| Formula | Symmetry | Case | Method | Remark | Result | expt. |
|---|---|---|---|---|---|---|
| orthorhombic Cu2GeSe3 | - | - | PET-OMAD-S (machine-learned potential) | - | volume 21.1 Å³ per atom | Cu2GeSe3 (Cc): volume 21.48 Å³/atom (293 K, diffraction) |
| BaGeAs2O8 | C2/m | - | DD-r2SCANH | - | calculated band gap 7.05 eV | - |
| Cs2CdHgSb2 | P-6m2 | on the lattice of Rb2CdHgSb2 | LDA | - | density of states within about 0.2 eV of the Fermi level 0.051 states/eV per atom | - |
| Nb2MoAu | Fm-3m | - | r2SCAN | - | mean Fermi velocity 3.594 10⁵ m/s; Drude plasma energy (mean over directions) 4.637 eV; resistivity times mean free path, ρλ (mean over directions) 9.815 10⁻¹⁶ Ω m² | - |
| CaYC4 | Cmmm | - | PET-OMat-S (machine-learned potential) | - | energy of formation -0.17 eV per atom | - |
| Ba3Sn2O7 | Cmmm | under biaxial strain of +1% in the (001) plane | PBEsol | - | volume 15.8 Å³ per atom | - |
| MgScAgNi | F-43m | in the unit cell of MgScPdNi | LDA | - | calculated band gap 0.00 eV | - |
| KAgF6 | R-3m | - | LDA | - | volume 13.3 Å³ per atom | - |
| Li3Cu | Pmm2 | - | PBEsol | - | density of states within about 0.2 eV of the Fermi level 0.400 states/eV per atom; mean Fermi velocity 7.050 10⁵ m/s; Drude plasma energy (mean over directions) 6.381 eV; resistivity times mean free path, ρλ (mean over directions) 9.514 10⁻¹⁶ Ω m² | - |
| Li2YAlSeS3 | Pm | - | HSE06 | - | calculated band gap 2.19 eV | - |
| PbSi7C2Ge6 | Imm2 | ε_[001] = +1.6%, uniaxial | r2SCAN | without LO-TO splitting | top optical phonon 626 cm⁻¹ | - |
| TiVSi2 | Immm | - | HSE06 | - | density of states within about 0.2 eV of the Fermi level 0.391 states/eV per atom; mean Fermi velocity 5.937 10⁵ m/s | - |
| Ba4La2AlInO2 | I4/mmm | - | r2SCAN | - | lowest optical phonon at the zone centre (negative if imaginary) -56.42 cm⁻¹ | - |
| L12 MnNi3 | - | ε_[001] = +1%, uniaxial | PBEsol | - | density of states within about 0.2 eV of the Fermi level 1.134 states/eV per atom; mean Fermi velocity 2.393 10⁵ m/s; spin polarisation near the Fermi level 13.82 %; largest spin moment on one atom 3.057 μB; energy relative to the unstrained cell 0.587 meV/atom; uniaxial stress, positive in tension 1.803 GPa | unstrained MnNi3 (Pm-3m): ordered moment 3.18 μB (powder, for Mn, ordered, W = 0.905, neutron diffraction) |
| BaSrCaTeO6 | Cm | - | r2SCAN | - | static permittivity 18.6 | - |
| SrInGe | C2/m | - | mBEEF | doubtful: it includes the strain energy of another functional's geometry | energy of formation -0.50 eV per atom | - |
| BaAuPb3 | I4mm | - | PBEsol | without LO-TO splitting | top optical phonon 127 cm⁻¹ | - |
| MgHfAg4 | Cmmm | 6 GPa | HSE06 | - | calculated band gap 0.00 eV | - |
| Li2PtH6 | Fm-3m | under biaxial strain of +3.6% in the (001) plane | LDA | - | static permittivity 12.2 | - |
| Na2YAgBr6 | R3 | - | HSE06 | doubtful | hole mass (harmonic mean over directions) 2.982 m_e | - |
| In2Ga4AsP3Sb2 | C2 | - | PET-OMat-S+D3(BJ) (machine-learned potential) | - | volume 25.1 Å³ per atom | - |
| LaAuGa6 | P4/mmm | - | r2SCAN | - | volume 19.7 Å³ per atom | - |
| NbV2Fe3Ir3Ni3 | P-1 | - | r2SCAN | doubtful | mean distance from Nb to its 12 nearest neighbours 2.645 Å | - |
| AgInSTe | Cc | - | MACE-MPA-0 (machine-learned potential) | - | volume 29.9 Å³ per atom | - |
| CdZn7S6Se2 | P3m1 | - | r2SCAN | - | volume 21.0 Å³ per atom | - |
| AgZn2InS4 | I-42m | - | WC | - | volume 21.9 Å³ per atom | - |
| SnGe3Si6 | R3m | +2.4% biaxial (0001) strain at constant perpendicular cell length | LDA | - | calculated band gap 0.00 eV | - |
| ZnB2GeO6 | R-3 | - | PBEsol | - | lowest optical phonon at the zone centre (negative if imaginary) 170.4 cm⁻¹; mean electronic relative permittivity 3.790; long-wavelength refractive index (mean over directions) 1.947; birefringence (extraordinary less ordinary index) -0.132 | - |
| In3PAsN | Imm2 | - | r2SCAN | - | lowest optical phonon at the zone centre (negative if imaginary) 49.88 cm⁻¹ | - |
| MgCdCuInSe4 | Cm | - | PBEsol+D3 | doubtful: it includes the strain energy of another functional's geometry | energy of mixing from Mg2CuInSe4 and Cd2CuInSe4 in the Cm structure 0.596 meV/atom | - |
| Mg3SnSe4 | I-42m | - | PET-OMAD-S (machine-learned potential) | - | elastic constant C11 50.44 GPa; elastic constant C12 37.57 GPa; elastic constant C13 35.19 GPa; elastic constant C33 50.46 GPa; elastic constant C44 -2.39 GPa | - |
| Ga4PN3 | Cm | - | r2SCAN | - | longitudinal speed of sound in a polycrystal 6.936 km/s; transverse speed of sound in a polycrystal 3.956 km/s; elastic Debye temperature 550.7 K | - |